Simulation summary

DFT (PBE) run on CsCl-type IrAl (remark: without LO-TO splitting) finished: highest Γ-point phonon frequency = 278 cm^-1
DFT (PBEsol) run on calcium carbide-I (space group #139) (remark: without LO-TO splitting) finished: highest Γ-point phonon frequency = 1862 cm^-1 [measured: highest zone-centre phonon = 1864 cm⁻¹ (powder, Raman at room temperature)]
PET-OMat-S (machine-learned potential) run on CdAu5 (space group #216) (remark: without LO-TO splitting) finished: highest Γ-point phonon frequency = 216 cm^-1
r2SCAN meta-GGA run on alpha-tin (space group #227), +0.5% biaxial strain in the (001) plane (remark: without LO-TO splitting) finished: highest Γ-point phonon frequency = 188 cm^-1 [measured: Sn (diamond cubic (alpha-Sn), Fd-3m): highest zone-centre phonon = 198 cm⁻¹ (film, 300 K, Raman spectroscopy)]
DFT (PBEsol) run on strontium fluoride (space group #225), on the lattice of BaF2 (remark: without LO-TO splitting) finished: highest Γ-point phonon frequency = 207 cm^-1 [measured: unstrained SrF2 (fluorite, Fm-3m): highest zone-centre phonon = 383 cm⁻¹ (300 K)]
DFT (PBEsol) run on NaAu2Sb (space group #225) (remark: without LO-TO splitting) finished: highest Γ-point phonon frequency = 212 cm^-1
MACE-MPA-0 (machine-learned potential) run on GaBAsSb (space group #160), +1.6% biaxial strain in the (0001) plane (remark: without LO-TO splitting) finished: highest Γ-point phonon frequency = 392 cm^-1
PET-OMat-S (machine-learned potential) run on ScAl2N3 (space group I-4m2) (remark: without LO-TO splitting) finished: highest Γ-point phonon frequency = 728 cm^-1
DFT (PBEsol) run on B1 sodium bromide (remark: without LO-TO splitting) finished: highest Γ-point phonon frequency = 137 cm^-1 [measured: NaBr (Fm-3m): highest zone-centre phonon = 135 cm⁻¹ (film, far-infrared transmission)]
DFT (PBEsol) run on titanium orthosilicate (space group #216) (remark: without LO-TO splitting) finished: highest Γ-point phonon frequency = 1071 cm^-1
revPBE run on antifluorite Li2S (space group Fm-3m), +3% shear strain between [110] and [001] (remark: without LO-TO splitting) finished: highest Γ-point phonon frequency = 388 cm^-1 [measured: unstrained Li2S (Fm-3m): highest zone-centre phonon = 373 cm⁻¹ (powder, Raman spectroscopy)]
DFT (PBEsol) run on L12 TaRh3 (remark: without LO-TO splitting) finished: highest Γ-point phonon frequency = 229 cm^-1
DFT (PBEsol) run on CSi5 (space group I-4m2) (remark: without LO-TO splitting) finished: highest Γ-point phonon frequency = 585 cm^-1
EAM (force field) run on TaW2 (space group #139) (remark: without LO-TO splitting) finished: highest Γ-point phonon frequency = 183 cm^-1
PET-OMat-S (machine-learned potential) run on HfTiGe (space group #160) (remark: without LO-TO splitting) finished: highest Γ-point phonon frequency = 277 cm^-1
PET-OMat-S (machine-learned potential) run on NbVC2 (space group #187) (remark: without LO-TO splitting) finished: highest Γ-point phonon frequency = 708 cm^-1
DFT (PBEsol) run on antifluorite sodium telluride (remark: without LO-TO splitting) finished: highest Γ-point phonon frequency = 156 cm^-1
MACE-MPA-0 (machine-learned potential) run on SrGaSnH (space group #156) (remark: without LO-TO splitting) finished: highest Γ-point phonon frequency = 1131 cm^-1
MACE-MPA-0 (machine-learned potential) run on Ga2AlP2As (space group P3m1) (remark: without LO-TO splitting) finished: highest Γ-point phonon frequency = 411 cm^-1
DFT (PBEsol) run on rubidium azide (space group #123), -1.5% biaxial strain in the (100) plane (remark: without LO-TO splitting) finished: highest Γ-point phonon frequency = 2161 cm^-1 [measured: unstrained RbN3 (I4/mcm): highest zone-centre phonon = 2008 cm⁻¹ (infrared)]
r2SCAN meta-GGA run on TaVMoP3 (space group #156) (remark: without LO-TO splitting) finished: highest Γ-point phonon frequency = 422 cm^-1
DFT (PBEsol) run on LaCuSb2 (space group P4/nmm) (remark: without LO-TO splitting) finished: highest Γ-point phonon frequency = 179 cm^-1
DFT (PBEsol) run on WRuSi (space group F-43m) (remark: without LO-TO splitting) finished: highest Γ-point phonon frequency = 319 cm^-1
DFT (PBEsol) run on ScGaAl2N4 (space group P-42m), +2.4% biaxial strain in the (001) plane (remark: without LO-TO splitting) finished: highest Γ-point phonon frequency = 687 cm^-1